Zr2CSn MAX phase, substitutional chlorine on the carbon site, 1 in 8; r2SCAN; ΔE_sub 1.60 eV
Mo2SeS3 in #8, isolated sheet, 2 layers; r2SCAN+rVV10 (remark: doubtful); conduction band minimum below the vacuum level 3.97 eV
ScBi2FeO6 in #146; PBE0 (remark: not the ground state); calculated largest energy gap near the Fermi level 4.091 eV; calculated occupied-unoccupied gap 4.091 eV; largest local spin magnetic moment μ_spin 4.196 μ_B
β-BiF3(001), 7.6 Å film; WC (remark: doubtful: it includes the strain energy of another functional's geometry); surface energy per unit area 0.60 J m⁻²
Pb2SeTe(001) in #2, 7.3 Å film; PBEsol; IP 4.15 eV
ZnSiN2 in R-3m; PBE; length of lattice vector a 2.842 Å; cell length c 15.08 Å; density 5.738 g/cm3; average nearest-neighbor distance 2.002 Å; average distance d_avg from Zn to the 6 nearest atoms 2.224 Å
Mg2Cl3Br in #187; PBEsol (remark: doubtful); direction-averaged hole mass mh (harmonic mean) 2.941 m₀
Ga2TeSe in #187; HSE06@PBE; calculated band gap 0.76 eV; vs measured: GaTe0.5Se0.5 (alloy, monoclinic, C2/m): band gap 1.8 eV (nanostructure, photoluminescence)
GaAl3P3As in #25, substitutional tin on the gallium site, 1 in 4; PBE; length of lattice vector a 3.950 Å; lattice constant b 3.960 Å; cell length c 11.16 Å; average distance from the impurity site to the 4 nearest atoms 2.571 Å; volume change per atom 1.446 %
Sr2NiMoO6 in #87, substitutional nitrogen on the oxygen site (4-fold site), 8.33% N; r2SCAN; length of lattice vector a 5.512 Å; cell length c 7.916 Å; average distance from the impurity site to the 2 nearest atoms 1.832 Å; volume change per atom -1.035 %
AlAs in #119, neutral aluminum interstitial, under -1% of biaxial strain in the (001) plane, 32-atom cell, Al-rich; MACE-MPA-0 (machine-learned potential); ΔEf 2.05 eV
Ga3NSb2(100) in #119, 5.8 Å film; r2SCAN; vacuum work function 4.53 eV
FeS in P4/nmm, sheet, 2 layers; PBE+D3(BJ) (remark: doubtful); energy of cleavage 0.53 J m⁻²
Ta2O5 in #65, neutral vacant tantalum site, 28-atom cell; vdW-DF-cx (remark: doubtful: the moment doesn't fit the electron count, so bands are partly filled on this k-mesh); total spin moment per cell 2.066 μ_B; largest local spin magnetic moment μ_spin 1.001 μ_B
Cu2O(111) in #224, 10.0 Å film; HSE03; calculated minimum direct energy gap 1.565 eV; vs measured: bulk Cu2O (cuprite, Pn-3m): band gap 2.0 eV
GaAlNAs in R3m, (11-20) surface, 3.5 Å film; PBEsol; IP 5.43 eV
RbF in Fm-3m, (001) surface, 13.7 Å film; PBE+D3(BJ); surface energy per unit area 0.27 J m⁻²
clausthalite (PbSe), neutral selenium-on-lead antisite, 32-atom cell; HSEsol; calculated occupied-unoccupied gap 0.000 eV; total spin moment per cell 2 μ_B; largest local spin magnetic moment μ_spin 0.825 μ_B
GaSc3N4 in #123, substitutional silicon on the nitrogen site (next to 6 Sc), 6.25% Si; WC (remark: doubtful); total spin moment per cell 0.000 μ_B; largest local spin magnetic moment μ_spin 0.000 μ_B
GeSn5N8 in #216, neutral vacant nitrogen site (next to 4 Sn), 28-atom cell; LAK (remark: doubtful: the moment doesn't fit the electron count, so bands are partly filled on this k-mesh); total spin moment per cell 0.607 μ_B; largest local spin magnetic moment μ_spin 0.123 μ_B
rock-salt InN(110) in #225, 6.6 Å film; r2SCAN; electronic DOS in a window of about ±0.2 eV centered on the Fermi energy 0.161 states/eV per atom
chalcopyrite CdGeAs2(110), 4.3 Å film; PW91; conduction band minimum below the vacuum level 4.27 eV
W2CSi(11-20) in #187, 7.4 Å film; PBEsol; calculated band gap 0.00 eV
scotlandite (PbSO3), (010) surface plane, 8.0 Å film; WC; conduction band minimum below the vacuum level 3.29 eV
BiIr2NbS8, neutral vacant sulfur site (site 5 of 8) in a sheet, 36-atom cell; PBE0 (remark: doubtful); IP 6.59 eV
Li2Mg(100) in #63, 12.2 Å film; PBEsol; electronic DOS in a window of about ±0.2 eV centered on the Fermi energy 0.624 states/eV per atom
Sc2Te3 in #166, isolated sheet, 3 layers; LDA; conduction band minimum below the vacuum level 5.16 eV
In4Se3S in P3m1, neutral Se vacancy (site 2 of 3), 32-atom cell, from the pure elements; PBE+D3 (remark: doubtful: it includes the strain energy of another functional's geometry); ΔEf 2.23 eV
cubic Laves phase MgZn2, substitutional silver on the zinc site, 1 in 16; PBEsol (remark: doubtful: the k-mesh, or the interpolation on it, may be too coarse); electronic DOS in a window of about ±0.4 eV centered on the Fermi energy 0.286 states/eV per atom
Nb, slab cut parallel to the (001) plane, about 10 Å thick, with Ti for the outermost Nb; PBE; electronic DOS in a window of about ±0.2 eV centered on the Fermi energy 1.294 states/eV per atom
AuInTe2 in #156, substitutional zirconium on the indium site, 1 in 9; vdW-DF2; electronic DOS in a window of about ±0.4 eV centered on the Fermi energy 0.289 states/eV per atom
LiY3S3Te2 in P-62m; MACE-MPA-0 (machine-learned potential); E_f -1.35 eV per atom